DFT results

| Compound | Symmetry | System | Method | Average volume per atom [A^3/atom] | experiment |
|---|---|---|---|---|---|
| Sr4Sc4In3Ga | I4mm | +1% uniaxial strain along [110] | optPBE-vdW | 31.6 | - |
| NiCu<sub>2</sub>Al | F-43m | - | vdW-DF-C09 | 11.6 | - |
| TaIrPtNi | Pmmm | - | r²SCAN+rVV10 | 14.1 | - |
| Y<sub>2</sub>LuAlS<sub>6</sub> | R3 | - | MACE-MPA-0+D3(BJ) (machine-learned potential) | 21.8 | - |
| HfSnS<sub>4</sub> | I-4 | - | DFT-PBEsol | 27.9 | - |
| Zr<sub>4</sub>In<sub>3</sub> | P6/mmm | - | optB88-vdW | 22.2 | - |
| Cd<sub>5</sub>S<sub>2</sub>SeTe<sub>2</sub> | R3m | - | r²SCAN+D3(BJ)-ATM | 29.4 | - |
| CaZnIn | C2/m | - | WC | 22.9 | - |
| Mo2Al | P-3m1 | - | hybrid DFT (HSE06) | 15.1 | - |
| In<sub>5</sub>AsSb<sub>4</sub> | I-4m2 | - | DFT-PBEsol | 33.4 | - |
| SiP | I4mm | - | DFT-PBEsol | 15.7 | SiP (Cmc21): volume 20.64 Å³/atom (293 K, diffraction) |
| LaAg<sub>2</sub>GeSi | I4mm | -1.2% biaxial strain in the (001) plane | r²SCAN-L | 20.2 | - |
| LiBeSb | F-43m | - | DFT-PBEsol | 17.8 | LiBeSb (P63mc): volume 16.78 Å³/atom (diffraction) |
| LuScSe<sub>2</sub> | P4/mmm | - | DFT (r2SCAN) | 21.3 | - |
| Kr | Pm-3n | at 6 GPa | DFT (LDA) | 28.6 | - |
| ReB2-type RuB<sub>2</sub> | - | -1% uniaxial strain along [0001] | DFT (r2SCAN) | 8.8 | unstrained RuB2 (Pmmn): volume 8.97 Å³/atom (diffraction) |
| AuTi3N | Pm-3m, cubic | - | MS1 | 14.0 | - |
| LiYPdPb | F-43m | - | DFT (r2SCAN) | 19.6 | - |
| GaAlBP<sub>3</sub> | Imm2 | - | HSEsol | 17.0 | - |
| Sc<sub>2</sub>RuPt | P4/mmm | - | DFT (r2SCAN) | 16.9 | - |
| Pb<sub>4</sub>GeS<sub>4</sub>Se | R3m | - | DFT (LDA) | 23.8 | - |
| CdMgSSe | P-4m2 | - | AM05 | 26.1 | - |
| HfTaSi | P4/nmm | - | TM | 17.5 | - |
| Ba<sub>2</sub>AlNbO<sub>6</sub> | Fm-3m | at 1.5 GPa | DFT (r2SCAN) | 12.6 | - |